Computed values

GaYBi2 (P3m1) by DFT-PBE => calculated electronic band gap 0.0 eV
TiO2 (Pnma, #62) by revTPSS => calculated electronic band gap 3.0 eV; vs measured: TiO2 (anatase, I41/amd): band gap = 3.2 eV
Hf3WTi2N6 (C2/m, #12), lattice fixed to that of Hf3ZrTi2N6 by DFT-PBEsol => density of electronic states g(E) within roughly 0.4 eV on either side of the Fermi level 0.441 states/eV per atom
Sn (Ia-3, #206) by DFT (r2SCAN) => density of electronic states g(E) within roughly 0.2 eV on either side of the Fermi level 0.214 states/eV per atom
hexagonal Ge2Sb2Te5 (P-3m1) by rVV10 (remark: without LO-TO splitting) => ω_max(Γ) 158 cm^-1; vs measured: Ge2Sb2Te5 (alloy, P-3m1): highest zone-centre phonon = 173.4 cm⁻¹ (Raman scattering at 633 nm)
ordered Ga0.8Al0.2Bi (I-4, #82) by DFT-PBEsol => D_calc 7.057 g/cc, average distance from each atom to its closest neighbor 2.742 angstrom, cell parameter a 10.02 angstrom, c 6.335 angstrom, average nearest-neighbor distance at the 4-coordinate Bi site 2.743 angstrom
PtZnSe2 (C2/m, #12) by DFT-PBE => formation energy -0.3 eV atom⁻¹
Gd3Pt6Ga2 (Im-3m, #229) by PBE+U => max. atomic spin moment m_s 6.950 Bohr magnetons